{"formula": "W₃Ge₂Si₄", "sg": "Cm", "case": "at a pressure of 2 GPa", "xc": "r2SCAN meta-GGA", "volume [Å³ per atom]": 13.8}
{"formula": "ordered Ta₀.₅Nb₀.₅C", "sg": "P6̄m2", "case": "(101̄0) biaxial strain, ε = +2.4%", "xc": "PET-OMAD-S (machine-learned potential)", "volume [Å³ per atom]": 11.5}
{"formula": "HfNi₆Ge₃Si₃", "sg": "P6̄m2", "case": "(0001) biaxial strain, ε = -0.75%", "xc": "DFT (PBEsol)", "volume [Å³ per atom]": 12.4}
{"formula": "zinc-blende aluminum nitride", "case": "(111) biaxial strain, ε = +2.25%", "xc": "DFT (PBEsol)", "volume [Å³ per atom]": 10.9, "experiment": "unstrained AlN (P63mc): volume 10.43 Å³/atom (diffraction)"}
{"formula": "ordered ZnS₀.₄Se₀.₄Te₀.₂", "sg": "I4̄m2", "case": "uniaxial [001] strain of +3%", "xc": "DFT (PBEsol)", "volume [Å³ per atom]": 22.3}
{"formula": "Ti", "sg": "Fm-3m", "xc": "DFT (PBEsol)", "volume [Å³ per atom]": 16.7, "experiment": "Ti (P63/mmc): volume 17.64 Å³/atom (diffraction)"}
{"formula": "CrB₄ (chromium tetraboride)", "sg": "Immm", "xc": "DFT (PBEsol)", "volume [Å³ per atom]": 7.3, "experiment": "volume 7.48 Å³/atom (293 K, diffraction)"}
{"formula": "MnCoNi₄Al₄", "sg": "P4mm", "xc": "SevenNet-0 (machine-learned potential)", "volume [Å³ per atom]": 11.9}
{"formula": "NaBe₄VO₇", "sg": "P6₃mc", "xc": "PBE+U", "volume [Å³ per atom]": 8.5}
{"formula": "Au5Cu3Sn8", "sg": "P2/m", "case": "+1% uniaxial strain along [001]", "xc": "DFT (PBEsol)", "volume [Å³ per atom]": 21.0}
{"formula": "ε-triiron nitride", "xc": "DFT (PBEsol)", "volume [Å³ per atom]": 9.7, "experiment": "volume 10.58 Å³/atom (diffraction)"}
{"formula": "Cu6AlSn", "sg": "Pmm2", "xc": "DFT (PBEsol)", "volume [Å³ per atom]": 12.9}
{"formula": "TiGe3O8", "sg": "C2/m", "case": "-1% biaxial strain in the (010) plane", "xc": "DFT (PBEsol)", "volume [Å³ per atom]": 9.6}
{"formula": "B2 rhodium aluminide", "sg": "Pm3̄m", "xc": "vdW-DF-C09", "volume [Å³ per atom]": 13.3}
{"formula": "ordered Sn₀.₁Si₀.₄Ge₀.₅", "sg": "R3m", "xc": "GFN1-xTB (tight binding)", "volume [Å³ per atom]": 24.0}
{"formula": "CoNiO₃", "sg": "R3̄", "case": "(0001) biaxial strain, ε = -3%", "xc": "DFT (PBEsol)", "volume [Å³ per atom]": 8.3}
{"formula": "ordered Ba₀.₅Sr₀.₅MnO₃", "sg": "P6̄m2", "case": "uniaxial [11̄00] strain of +2.4%", "xc": "r2SCAN meta-GGA", "remark": "not the ground state", "volume [Å³ per atom]": 13.3}
{"formula": "ordered Hg₀.₅Zn₀.₅Se₀.₅Te₀.₅", "sg": "R3m", "case": "uniaxial [112̄0] strain of +2%", "xc": "DFT-LDA", "volume [Å³ per atom]": 27.4}
{"formula": "SbTaCl₈", "sg": "Cmmm", "case": "at a pressure of 1 GPa", "xc": "optB88-vdW", "volume [Å³ per atom]": 26.0}
{"formula": "NaSr2CBr", "sg": "P4mm", "case": "-0.75% uniaxial strain along [100]", "xc": "DFT (PBE)", "volume [Å³ per atom]": 30.7}
{"formula": "CuAu-I ordered InGaAs2", "sg": "P-4m2", "xc": "PET-MAD-S 1.6 (machine-learned potential)", "volume [Å³ per atom]": 25.6}
{"formula": "NbMoO₅", "sg": "Amm2", "case": "at a pressure of 6 GPa", "xc": "CHGNet 0.3.0 (machine-learned potential)", "volume [Å³ per atom]": 13.7}
{"formula": "ordered In₀.₇₅Al₀.₂₅P₀.₅As₀.₅", "sg": "Pmm2", "case": "(001) biaxial strain, ε = -1.5%", "xc": "PET-OMat-S (machine-learned potential)", "volume [Å³ per atom]": 26.0}
{"formula": "Co₂Ni", "sg": "Cm", "case": "uniaxial [001] strain of +3%", "xc": "PET-OMat-S (machine-learned potential)", "volume [Å³ per atom]": 10.9}
{"formula": "hcp thulium", "case": "(0001) biaxial strain, ε = +1.5%", "xc": "DFT-LDA", "volume [Å³ per atom]": 28.9, "experiment": "unstrained Tm (P63/mmc): volume 30.10 Å³/atom (diffraction)"}
{"formula": "Cd₃SeTe₂", "sg": "Imm2", "xc": "DFT (PBEsol)", "volume [Å³ per atom]": 32.1}
{"formula": "ordered K₀.₅Na₀.₅HTe", "sg": "Pm", "xc": "DFT (PBE)", "volume [Å³ per atom]": 28.9}
{"formula": "GaYN₂", "sg": "P4̄m2", "xc": "DFT (PBE)", "volume [Å³ per atom]": 15.0}
{"formula": "HfWN2", "sg": "P-3m1", "xc": "SevenNet-l3i5 (machine-learned potential)", "volume [Å³ per atom]": 11.3}
{"formula": "LaThW₂B₈", "sg": "Amm2", "case": "(001) biaxial strain, ε = -1.5%", "xc": "DFT (PBEsol)", "volume [Å³ per atom]": 11.0}
{"formula": "ordered Hf₀.₅Ti₀.₅GeSi", "sg": "F222", "case": "(001) biaxial strain, ε = +1.2%", "xc": "DFT (PBE)", "volume [Å³ per atom]": 16.5}
{"formula": "ordered YSc₀.₅In₀.₅N₂", "sg": "C2/m", "case": "(100) biaxial strain, ε = +1%", "xc": "PET-MAD-S 1.6 (machine-learned potential)", "volume [Å³ per atom]": 13.5}